Sc$_2$Ba$_2$O$_5$ [P4/mmm, No. 123], pressure: 3 GPa
functional: rigid-ion Morse (force field)
volume: 15.5 Å³/atom

Ir6SiGe [I-42m], +0.75% uniaxial strain along [001]
functional: GGA-PBEsol
volume: 13.9 Å³/atom

W$_2$VMo [F-43m, No. 216]
functional: HSEsol
volume: 14.7 Å³/atom

Rb2ZnO2 [I4/mmm]
functional: r²SCAN
volume: 23.1 Å³/atom
experiment: Rb2ZnO2 (P21/c): volume 21.15 Å³/atom (diffraction)

Mg$_4$SSe$_3$ [Pm-3m, No. 221], pressure: 3 GPa
functional: GGA-PBEsol
volume: 18.7 Å³/atom

Pt$_4$Si$_3$Ge [Pm, No. 6], -2% uniaxial deformation along [001]
functional: r²SCAN+rVV10
volume: 15.2 Å³/atom

W3MoS4O4 [Pm]
functional: r²SCAN+D3(BJ)
volume: 14.6 Å³/atom

LiKTe [P4/nmm, No. 129]
functional: mBEEF
volume: 29.7 Å³/atom
experiment: volume 30.12 Å³/atom (diffraction)

In$_5$P$_2$As$_3$ [Cm, No. 8], pressure: 6 GPa
functional: GFN1-xTB (tight binding)
volume: 25.2 Å³/atom

HgCd$_2$MgS$_4$ [Pm, No. 6], -1.2% uniaxial deformation along [001]
functional: MS-PBEl
volume: 25.3 Å³/atom

VTa$_2$TiC$_3$ [R3m, No. 160]
functional: HSE
volume: 11.4 Å³/atom

AlGaN$_2$ [P3m1, No. 156], (10-10)-plane biaxial strain: +1.2%
functional: GGA-PBEsol
volume: 11.1 Å³/atom

Mn$_2$Sr$_2$OTe$_2$F$_2$ [I4/mmm, No. 139]
functional: SevenNet-l3i5 (machine-learned potential)
volume: 20.7 Å³/atom

ZrYBa$_2$O$_6$ [C2/m, No. 12], (001)-plane biaxial strain: +2.4%
functional: HSE
volume: 16.3 Å³/atom

ZnBa$_2$O$_3$ [Immm, No. 71]
functional: r²SCAN
volume: 17.6 Å³/atom
experiment: ZnBa2O3 (C2/c): volume 17.36 Å³/atom (diffraction)

Fe$_3$Mn [Pm-3m, No. 221]
functional: MACE-MPA-0 (machine-learned potential)
volume: 11.0 Å³/atom